Cu2Zn(PO4)(OH)3·2H2O (P21/c): theory against experiment

Volume: calculated: r²SCAN+U 9.06 Å³/atom; r²SCAN 9.05 Å³/atom | lab: 9.18 Å³/atom (296 K, diffraction)